Calculations on YHfTaO6 (space group P21/c) with r²SCAN yield an ε_s of 20.
Calculations on rock salt thorium mononitride with PBEsol yield a V/N of 17 Å3/atom. In experiments on it, the volume is 17.07 Å³/atom (diffraction).
Calculations on V_Te[0] in Ca6Mg2As2Te5 (space group R-3m, no. 166) (Te-rich growth conditions) with r²SCAN+rVV10 yield a defect formation energy of 4.5 eV.
Calculations on BaBiO3 (barium bismuthate) (space group P-3, no. 147) with r²SCAN yield a volumetric mass density of 6.69 g cm⁻³ and a cohesive energy (E_coh) of 4.40 eV per atom. When BaBiO3 (orthorhombic) is measured, the density is 7.88 g/cm³.